DFT results

According to HSE06@PBE, the (001) surface of ZnWO4 in P2/c (5.0 Å film) has an ionization potential of 9.07 eV. According to DFT (PBE), the (100) surface of ordered Ge0.2Si0.8 in #12 (d_slab = 11.3 Å, hydrogen termination) has an ionization potential of 4.79 eV. At the DFT (PBE) level, the (0001) surface of Sc2O3 in R-3c (4.7 Å film) shows an ionization potential of 3.75 eV. According to DFT (r2SCAN), a sheet of PbI2 has an ionization potential of 6.70 eV. At the PBE+D3 level, the (010) surface of ordered Ge0.5Si0.5O2 in #31 (17.3 Å thick layer) shows an ionization potential of 8.28 eV. According to DFT (r2SCAN), a sheet of Sn3TeSSe4 (remark: doubtful) has an ionization potential of 5.55 eV. According to HSE06@PBE, a (010) film of ZrO2 (thickness ~8 Å, W replacing the outermost Zr atoms) has an ionization potential of 6.12 eV. At the HSEsol level, the (10-10) surface of wurtzite BN (4.4 Å thick layer) shows an ionization potential of 6.56 eV. At the DFT (PBE) level, a sheet of SnS2 shows an ionization potential of 7.04 eV. At the DFT (r2SCAN) level, the (111) surface of Si (d_slab = 9.4 Å, hydrogen termination) shows an ionization potential of 4.96 eV. At the DFT (PBE) level, the (11-20) surface of Ga2NP in #156 (7.1 Å thick layer) shows an ionization potential of 5.35 eV. At the DFT (PBE) level, the (11-20) surface of KBiS2 in R-3m (8.3 Å film) shows an ionization potential of 4.49 eV. According to PBE+D3, a (001) film of CdO (thickness ~12 Å, Sr replacing the outermost Cd atoms) has an ionization potential of 2.95 eV. According to DFT (PBEsol), the (010) surface of KLaC2O6 in #8 (7.8 Å thick layer) has an ionization potential of 6.37 eV. According to DFT (PBE), the (10-10) surface of Sn2PbS3 in #164 (14.5 Å thick layer) has an ionization potential of 4.80 eV. According to PBE+D3(BJ), a sheet of ordered BiSbSe0.5Te2.5 in #6 (1L) (remark: doubtful) has an ionization potential of 5.08 eV. According to DFT (PBEsol), the (010) surface of Li2PdO2 in #71 (5.7 Å thick layer) has an ionization potential of 4.25 eV. According to DFT (PBE), the (010) surface of GeSi2 in #44 (d_slab = 5.9 Å, hydrogen termination) has an ionization potential of 4.87 eV. According to WC, the (010) surface of ordered GeSe0.5Te0.5 in #8 (6.1 Å thick layer) has an ionization potential of 5.10 eV. According to RPBE, the (001) surface of HfSe2 in #14 (9.9 Å thick layer) has an ionization potential of 5.16 eV. According to HSEsol, the (001) surface of rutile TiO2 (4.4 Å thick layer) has an ionization potential of 6.40 eV. As measured, the (001) surface of TiO2 (P42/mnm) has an ionisation energy of 7.36 eV (single crystal, (001) face, photoelectron spectroscopy). At the PBEsol+D3 level, a sheet of ordered In0.5Ga0.5Se in #156 (4 monolayers) shows an ionization potential of 5.46 eV. At the DFT (PBEsol) level, the (110) surface of orthorhombic tridymite (SiO2) in #20 (13.1 Å thick layer) shows an ionization potential of 6.97 eV. Experiment gives SiO2 (amorphous) an ionisation energy of 9.4 eV. At the HSE06@PBE level, the (100) surface of monoclinic InGaO3 in #12 (6.5 Å thick layer) shows an ionization potential of 8.07 eV. At the DFT (PBEsol) level, the (110) surface of AlAs (4.1 Å thick layer) shows an ionization potential of 5.67 eV. Experiment gives AlAs (F-43m) an ionisation energy of 6 eV. At the hybrid DFT (HSE06) level, the (100) surface of ordered PbS0.2Se0.8 in #71 (8.7 Å thick layer) shows an ionization potential of 5.20 eV. At the PW91 level, the (100) surface of Cs2S3 in #36 (15.1 Å thick layer) shows an ionization potential of 4.31 eV. At the PBE0@PBE level, a sheet of YOI in #129 (2 monolayers) shows an ionization potential of 7.27 eV. According to DFT (PBEsol), the (100) surface of ordered In0.8Ga0.2Sb in #44 (4.6 Å thick layer) has an ionization potential of 4.82 eV. According to DFT (LDA), the (010) surface of ordered Zr0.25Hf0.75O2 in #65 (6.9 Å thick layer) has an ionization potential of 7.70 eV. According to HSE06@PBE, a (110) film of KCl (thickness ~9 Å, Rb replacing the outermost K atoms) has an ionization potential of 6.65 eV. According to DFT (LDA), the (11-20) surface of ordered GaP0.5As0.5 in #160 (5.8 Å thick layer) has an ionization potential of 5.36 eV.